{"compound": "intermetallic ThAl", "space_group": "Cmcm", "system": "uniaxial strain ε = +3.6% along [100]", "method": "r2SCAN", "lattice constant a [Å]": 4.650, "lattice parameter b [Å]": 11.37, "c-axis lattice parameter [Å]": 4.130, "ρ [g/cm3]": 7.881, "average nearest-neighbor distance ⟨d_NN⟩ [Å]": 2.923, "minimum first-shell distance around Th [Å]": 3.207, "experiment": "ThAl (Cmcm): a = 4.42 Å (on the paper's own axes); unstrained ThAl (Cmcm): density = 8.111 g/cm³ (X-ray density)"}
{"compound": "hafnium cobalt boride HfCoB", "space_group": "Pmma", "method": "PBE", "lattice constant a [Å]": 10.59, "lattice parameter b [Å]": 3.303, "c-axis lattice parameter [Å]": 6.093}